DFT results

## ordered GeSe0.5S0.5 (Pmc2_1)
MACE-MPA-0 (machine-learned potential) results
average volume per atom: 23.9 Å³ per atom

## Co2Ir (P-3m1), at 10 GPa
DFT (PBEsol) results
remark: not the ground state
average volume per atom: 11.5 Å³ per atom

## scandium tantalate (P2_1)
MACE-MPA-0 (machine-learned potential) results
average volume per atom: 11.2 Å³ per atom

## Pt3Zn3AlSn (Amm2)
DFT (PBE) results
average volume per atom: 16.0 Å³ per atom

## Ta3WC4 (C2/m)
DFT (PBE) results
average volume per atom: 11.0 Å³ per atom

## AuIn3Ni2 (Cccm), at 7.5 GPa
DFT (PBE) results
average volume per atom: 18.5 Å³ per atom

## rock-salt scandium nitride (Fm-3m), +1.5% biaxial strain in the (001) plane
DFT (PBEsol) results
average volume per atom: 11.4 Å³ per atom
lab value: unstrained ScN (Fm-3m): volume = 10.94 Å³/atom (diffraction)

## Zr3Si3N8 (R3), +1.2% biaxial strain in the (0001) plane
DFT (PBEsol) results
average volume per atom: 11.9 Å³ per atom

## LiScAlNbO6 (Pm)
vdW-DF-cx results
average volume per atom: 12.3 Å³ per atom

## bismuth telluride (R-3m)
DFT-LDA results
average volume per atom: 32.5 Å³ per atom
lab value: volume = 33.95 Å³/atom (diffraction)

## AuC6 (P6/mmm)
CHGNet 0.3.0 (machine-learned potential) results
remark: doubtful: it relaxed to a cell whose proportions differ from the given one's by over 8%
average volume per atom: 13.8 Å³ per atom

## titanium (R-3m)
CHGNet 0.3.0 (machine-learned potential) results
average volume per atom: 17.5 Å³ per atom
lab value: Ti (P63/mmc): volume = 17.64 Å³/atom (diffraction)

## HfZrGe2O8 (I-4)
MACE-MPA-0+D3(BJ) (machine-learned potential) results
average volume per atom: 10.5 Å³ per atom

## CCr2Mo4N5 (P3m1)
SevenNet-0 (machine-learned potential) results
average volume per atom: 9.8 Å³ per atom

## fluorite-type lutetium dihydride (Fm-3m)
DFT (PBEsol) results
average volume per atom: 10.2 Å³ per atom
lab value: volume = 10.62 Å³/atom (diffraction)

## CRe2ScSi (Cmcm)
DFT (PBEsol) results
average volume per atom: 14.8 Å³ per atom

## W4SSe7 (P3m1)
PET-OMAD-S+D3(BJ) (machine-learned potential) results
average volume per atom: 18.5 Å³ per atom

## HgPb2Sn (Cm), at 4.5 GPa
PET-OMat-S (machine-learned potential) results
remark: doubtful
average volume per atom: 27.0 Å³ per atom

## wolframite nickel tungstate
DFT (PBE) results
average volume per atom: 10.9 Å³ per atom
lab value: volume = 10.65 Å³/atom (diffraction)

## Li4O10Si2TiZr (P4mm), +2.4% biaxial strain in the (001) plane
DFT (PBEsol) results
average volume per atom: 10.7 Å³ per atom

## niobium phosphide (I4_1md)
DFT (PBE) results
average volume per atom: 16.0 Å³ per atom

## AsGa2In2P3 (R3m)
DFT (PBEsol) results
average volume per atom: 23.4 Å³ per atom

## FeInNP (Pmm2)
PET-OMAD-S (machine-learned potential) results
average volume per atom: 15.1 Å³ per atom

## ordered Al0.75Ga0.25N (Pm-3m), +0.75% biaxial strain in the (001) plane
DFT (PBEsol) results
average volume per atom: 8.7 Å³ per atom

## GaGe2ScTe5 (P3m1)
DFT-LDA results
average volume per atom: 26.5 Å³ per atom

## ordered Cd0.2Hg0.8S (R3m)
Stillinger-Weber (force field) results
average volume per atom: 25.1 Å³ per atom

## K6ZnTe4 (P63mc), +1% biaxial strain in the (0001) plane
PET-MAD-S 1.6 (machine-learned potential) results
average volume per atom: 39.0 Å³ per atom

## ordered Sr0.25Ca0.75F2 (Pm-3m)
MACE-MPA-0 (machine-learned potential) results
average volume per atom: 14.8 Å³ per atom

## HfZrN2 (Pmma)
DFT (PBE) results
average volume per atom: 11.9 Å³ per atom

## N3NbTaV (P3m1), +2% uniaxial strain along [1-100]
DFT-LDA results
average volume per atom: 9.9 Å³ per atom

## body-centered cubic tantalum, +2% biaxial strain in the (001) plane
spline MEAM (force field) results
average volume per atom: 18.7 Å³ per atom
lab value: unstrained Ta (Im-3m): volume = 18.06 Å³/atom (diffraction)

## Mo3S5Se3Ta (Pm), -0.75% uniaxial strain along [001]
PBE+D3(BJ) results
average volume per atom: 18.4 Å³ per atom